Simulation summary

ZrO2 (Fm-3m), on the lattice of CeO2; r2SCAN+rVV10; average electron effective mass 1.11 m_0
TiCoSi (Pnma); DFT-PBEsol; D<sub>calc</sub> 5.910 g/cm3; average distance from each atom to its closest neighbor 2.369 angstrom; lattice parameter a 6.056 angstrom; b 3.675 angstrom; unit cell dimension c 6.812 angstrom; average distance from the Co site to its 12 nearest neighbors 2.592 angstrom [measured: a = 6.1 Å (powder, Guinier X-ray diffraction, on the paper's own axes)]
delafossite InAgO2 (R-3m); DFT-PBEsol; D<sub>calc</sub> 7.213 g/cm3; average distance from each atom to its closest neighbor 2.090 angstrom; lattice parameter a 3.286 angstrom; unit cell dimension c 18.82 angstrom; average distance from the In site to its 6 nearest neighbors 2.181 angstrom [measured: a = 3.276, c = 18.875 Å (3-layer polytype, powder X-ray diffraction)]
GeSb<sub>2</sub>Se<sub>2</sub>Te<sub>2</sub>, sheet, isotropic in-plane strain of +0.75%; DFT-PBE (remark: doubtful); electron affinity 5.35 eV
Pb₄SeSTe₂ (P2/m, No. 10); DFT-PBEsol; formation energy -0.45 eV/atom
Sn<sub>4</sub>CdS<sub>5</sub> (I-4m2); DFT-PBEsol; V/N 30.0 Å³ per atom
VSe<sub>2</sub>, sheet, uniaxial strain ε<sub>xx</sub> = +1%, x ∥ shortest lattice vector; DFT-PBEsol (remark: not the ground state); strain energy E<sub>s</sub> 0.715 meV/atom; 2D uniaxial stress σ (positive in tension) 0.777 N/m
ordered InP<sub>0.4</sub>As<sub>0.6</sub> (Imm2); PET-MAD-S 1.6 (machine-learned potential); frequency of the lowest Γ-point optical mode (negative values denote imaginary frequencies) 45.28 cm⁻¹
InGaAl2O6 (R3), -0.5% biaxial strain in the (0001) plane; DFT-PBE; lattice parameter a 5.044 angstrom; unit cell dimension c 13.54 angstrom; D<sub>calc</sub> 5.588 g/cm3; average distance from each atom to its closest neighbor 1.921 angstrom; shortest Al–X distance (X in the first shell) 1.882 angstrom; longest center-to-vertex distance in the Al coordination polyhedron 2.007 angstrom
HfSi3O8 (P2), +1.5% biaxial strain in the (001) plane; HSE06@PBE; theoretical band gap E<sub>g</sub> 6.50 eV
NaMn2InTe4 (I-42m); MACE-MPA-0 (machine-learned potential); formation energy -0.39 eV/atom
ordered Si<sub>0.5</sub>Sn<sub>0.5</sub> (Pm-3m); GFN1-xTB (tight binding); energy per atom referenced to the P-3m1 structure -96.39 meV/atom